Calculated properties

Q: What does r2SCAN+D4 give for ZnSe·2H2O (Pmn21)?
A: The density is 3.00 g/cm³ and the energy above competing phases is 31 meV/atom.

Q: What does DFT-r2SCAN give for Mn2TeO6 (P-31c)?
A: The net moment is 0.00 μB/atom.

Q: What does DFT-r2SCAN give for Pt5HgAs (P4/mmm)?
A: The net moment is 0.00 μB/atom.

Q: What does r2SCAN+rVV10 give for orthorhombic I (Cmce)?
A: The volume is 40.7 Å³/atom.
Experiment gives it a volume of 41.15 Å³/atom (100 K, diffraction).